cubic VRh<sub>3</sub> (Pm-3m) by PET-MAD-S 1.6 (machine-learned potential) => mean atomic volume 13 Å³/atom; vs observed: volume 13.66 Å³/atom (diffraction)
monoclinic Si<sub>5</sub>S<sub>6</sub> (C2/m) by PET-OMAD-S (machine-learned potential) => mean atomic volume 17 Å³/atom